1. boron monoselenide (Fmm2), two-dimensional crystal, 4 layers: HISS (remark: doubtful) me* 0.29 m₀
2. ordered Ta₀.₈Nb₀.₂ (I4/m), neutral Ta vacancy, 25-atom cell: DFT (r2SCAN) average outward relaxation of the first-neighbor shell around the defect -0.122 Å, max. displacement of host atoms 0.136 Å
3. zinc-blende boron phosphide (F4̄3m), Mn atom occupying a B lattice site, 1 in 27: Hartree-Fock calculated widest DOS gap near the Fermi level EF 7.982 eV, calculated ε(lowest unoccupied) − ε(highest occupied) 7.982 eV; vs experimental value: undoped BP (F-43m): band gap = 2.1 eV
4. D03 Fe₃Ga, Ge atom occupying a Ga lattice site, 1 in 8: DFT (r2SCAN) ΔE_sub 0.2 eV